| Crystal | Symmetry | System | Theory | Remark | Result | expt. |
|---|---|---|---|---|---|---|
| InPtBa | P-6m2, hexagonal | - | PET-MAD-S 1.6 (machine-learned potential) | - | elastic constant C44 19.50 GPa; Poisson's ratio (Hill average) 0.397 | - |
| MoZrS4 | - | two-dimensional structure, isotropic in-plane strain of +2% | DFT (PBE) | doubtful: the gap is so narrow that the bands may be crossed or inverted | computed smallest direct gap 0.241 eV | - |
| CuAu-I-type Ga2AsSb | - | in the unit cell of In2AsSb | DFT (PBE) | - | mean distance to the nearest neighbour 2.921 Å; mean distance from the Ga site to its 6 nearest neighbours 3.040 Å | - |
| RhCu3 | Cmmm | +1.5% biaxial strain in the (001) plane, other dimensions held | DFT (PBEsol) | without LO-TO splitting | highest zone-center phonon 259 cm⁻¹ | - |
| face-centered cubic Co | - | - | DFT (PBEsol) | - | volume 10 Å³ per atom | volume 11.17 Å³/atom (diffraction) |
| InZr2C MAX phase | P63/mmc, hexagonal | -2% axial strain in the [0001] direction | PET-OMat-S (machine-learned potential) | - | volume 18 Å³ per atom | - |
| Zr2SrBaO6 | I-42m, tetragonal | - | SevenNet-l3i5 (machine-learned potential) | without LO-TO splitting | highest zone-center phonon 776 cm⁻¹ | - |
| SnBaO2 | R3m, rhombohedral | - | SevenNet-0 (machine-learned potential) | - | formation energy -1.8 eV per atom | - |